W2Mo2S3Se5 [P3m1], at 8 GPa by GFN1-xTB (tight binding) → mean atomic volume 16.6 Å³/atom
Sc2InGaAl2N6 [C2] by MACE-MPA-0 (machine-learned potential) → mean atomic volume 10.5 Å³/atom
coesite (O2Si) by MACE-MPA-0+D3(BJ) (machine-learned potential) → mean atomic volume 11.6 Å³/atom [experimental value: volume 11.38 Å³/atom (diffraction)]
RbAu3Se2 [P-3m1] by WC → mean atomic volume 27.9 Å³/atom [experimental value: volume 28.17 Å³/atom (diffraction)]